First-principles data

rSCAN predicts that Ti2Si (No. 129) has a calculated VBM–CBM gap of 0.0 eV.

r2SCAN0 gives Cu2InGaTe4 (No. 121) (ε_biax = +0.5% in the (001) plane) a calculated VBM–CBM gap of 1.6 eV. Experiment gives Cu2InGaTe4 (alloy, I-42d) a band gap of 1.27 eV (film, optical absorption).